ordered Sn₀.₂₅Ge₀.₇₅Se₀.₇₅Te₀.₂₅ (Amm2, #38) / PBEsol / mean atomic volume: 24.0 Å3/atom
2H-copper gallium oxide (P6₃/mmc, #194), +2% uniaxial strain along [0001] / PBEsol / mean atomic volume: 11.0 Å3/atom [measured: unstrained CuGaO2 (R-3m): volume 11.32 Å³/atom (diffraction)]
Si₃As₄ (P-43m, #215), -4.5% uniaxial strain along [111] / BLYP / mean atomic volume: 23.7 Å3/atom
ordered Hg₀.₇₅Zn₀.₂₅Se (Amm2, #38) / PBEsol / mean atomic volume: 27.3 Å3/atom
SrGaSiH (P3m1, #156) / PBEsol / mean atomic volume: 18.3 Å3/atom [measured: volume 19.00 Å³/atom (diffraction)]
orthorhombic tridymite (silica) (C222₁, #20) / PBEsol+D3 / mean atomic volume: 13.3 Å3/atom [measured: volume 15.08 Å³/atom (diffraction)]
ZnPtAg₃ (Cm, #8) / r²SCAN / mean atomic volume: 16.2 Å3/atom
polydymite (trinickel tetrasulfide) / LDA / mean atomic volume: 14.0 Å3/atom [measured: volume 15.10 Å³/atom (diffraction)]